First-principles data

Compound & Symmetry & Case & Functional & Remark & Result & lab value \\
\hline
rhombohedral MgMn4S6 & R-3, rhombohedral & - & PBEsol & - & energy of formation -0.72 eV/atom & - \\
cubic BaSrZr2O6 & Fm-3m, cubic & -0.8% biaxial strain in the (111) plane & rigid-ion Morse (force field) & - & energy relative to the unstrained cell 1.747 meV/atom; mean in-plane stress, positive in tension -2.416 GPa & - \\
B2 NiSi & - & - & PBEsol & - & energy of formation -0.36 eV/atom & NiSi (Pnma): formation enthalpy = -20.6 kcal/mol (298 K) \\
monoclinic W3MoSi8 & C2/m, monoclinic & at 2 GPa & PBE & - & density of states within about 0.4 eV of the Fermi level 0.134 states/eV per atom & - \\
rhombohedral Li2Mg4PtNi & R-3m, rhombohedral & - & PET-OMat-S (machine-learned potential) & - & bulk modulus 62 GPa & - \\
trigonal Ga2NP & P3m1, trigonal & -0.5% biaxial strain in the (0001) plane & PBEsol & - & lattice constant a 3.485 Å; lattice constant c 5.854 Å; density 4.973 g/cm³; mean distance to the nearest neighbour 2.060 Å; shortest distance from N to its first shell of neighbours 1.954 Å; longest distance from N to its first shell of neighbours 2.084 Å & - \\
Ga2Se2Te & R3m & - & LDA & - & energy of formation -0.35 eV/atom & - \\
rhombohedral In5Al2P4As3 & R3m, rhombohedral & - & GFN1-xTB (tight binding) & - & lowest optical phonon at the zone centre (negative if imaginary) 14.88 cm⁻¹ & - \\
trigonal AgCuAl2 & P3m1, trigonal & - & LDA & - & density of states within about 0.2 eV of the Fermi level 0.276 states/eV per atom; mean Fermi velocity 8.503 10⁵ m/s & - \\
monoclinic Ir4Pd4GeSi7 & Pm, monoclinic & - & PET-OMat-S (machine-learned potential) & without LO-TO splitting & top optical phonon 408 cm-1 & - \\
rhombohedral Li2TaNbO6 & R3, rhombohedral & - & HSE06@PBE & - & theoretical band gap 5.45 eV & - \\
trigonal Ga3PAsSb & P3m1, trigonal & - & PBEsol & - & density 5.105 g/cm³; mean distance to the nearest neighbour 2.438 Å; lattice constant a 4.058 Å; lattice constant c 9.964 Å; mean distance from the Ga site to its 4 nearest neighbours 2.490 Å & - \\
rhombohedral Li2MgMn3O8 & R-3m, rhombohedral & -1.6% biaxial strain in the (0001) plane & PBE & - & largest spin moment on one atom 2.772 μB; energy relative to the unstrained cell 5.400 meV/atom; mean in-plane stress, positive in tension -5.080 GPa & unstrained Li2MgMn3O8 (cation-ordered cubic spinel, P4332): ordered moment = 3 μB (powder, for Mn, 1.8 K, SQUID magnetisation isotherm up to 7 T) \\
Sr2RuNbO6 & P4/mmm & -0.8% biaxial strain in the (110) plane & PBE & - & strain normal to the (110) plane 0.652 % & - \\
Heusler TiFe2Sn & - & +3.38% shear strain between [001] and [110] & PBE & - & mean distance to the nearest neighbour 2.566 Å; shortest distance from Fe to its first shell of neighbours 2.561 Å; longest distance from Fe to its first shell of neighbours 2.665 Å & - \\
tetragonal Li2MgI4 & P-42m, tetragonal & - & PBEsol & - & energy of formation -1.28 eV/atom & - \\
TaTi2Al6 & C222 & at 20 GPa & PET-MAD-S 1.6 (machine-learned potential) & - & volume 14.2 Å³/atom & - \\
Ge3Si & P-4m2 & - & PBEsol & - & volume 22.2 Å³/atom & - \\
cubic perovskite PbTiO3 & - & - & LDA & doubtful & mean electron mass 0.67 m_e & - \\
hexagonal Pt2Si & P63/mmc, hexagonal & at 6 GPa & LDA & - & density of states within about 0.2 eV of the Fermi level 0.389 states/eV per atom & - \\
trigonal MnCoPd & P3m1, trigonal & - & MACE-MPA-0 (machine-learned potential) & - & lowest optical phonon at the zone centre (negative if imaginary) 48.63 cm⁻¹ & - \\
cubic CdO & Fm-3m, cubic & - & PBE & - & mean distance to the nearest neighbour 2.391 Å; lattice constant a 4.783 Å; mean distance from the Cd site to its 6 nearest neighbours 2.391 Å & a = 4.695 Å (298 K) \\
MnPt2Ni9 & P4/mmm & - & PBE & - & density 11.27 g/cm³; mean distance to the nearest neighbour 2.547 Å; lattice constant a 3.627 Å; lattice constant c 10.90 Å; mean distance from the Mn site to its 12 nearest neighbours 2.540 Å & - \\
Al6P5As & Cm & - & MACE-MPA-0 (machine-learned potential) & - & shear modulus (Hill average) 30.41 GPa; Young's modulus (Hill average) 80.65 GPa & - \\